Calculated properties

r2SCAN gives hexagonal PtZn₂Al in P6₃/mmc a volume of 15 Å³/atom.
r2SCAN gives rhombohedral In₃Ga₃AlSb₇ in R3m a volume of 32 Å³/atom.
PET-MAD-S 1.6 (machine-learned potential) predicts that monoclinic TiVSi₂C₄ in Pm has a volume of 11 Å³/atom.
SCAN gives SnSi3 in P-4m2 (+1.5% uniaxial strain along [100]) a volume of 23 Å³/atom.
SCAN gives orthorhombic BeZnSeTe in Pmm2 a volume of 22 Å³/atom.
PBEsol predicts that orthorhombic Al₃P₂As in C222 (1.5 GPa) has a volume of 21 Å³/atom.
MS1 gives hexagonal La₂GaSi₂Ge in P6̄m2 a volume of 22 Å³/atom.
N12 predicts that cubic K₆OTe₂ in Fm3̄m has a volume of 34 Å³/atom.
LDA gives hexagonal RbI in P6₃/mmc a volume of 45 Å³/atom. In the lab, RbI (Fm-3m) shows a volume of 49.47 Å³/atom (diffraction).
HSE06 predicts that trigonal Ge₆SiC in P3m1 has a volume of 20 Å³/atom.
PET-MAD-S 1.6+D3(BJ) (machine-learned potential) gives triclinic NaLiH₂Se₂ in P1 a volume of 20 Å³/atom.
PBEsol gives BaSr3O4 in Cmmm a volume of 18 Å³/atom.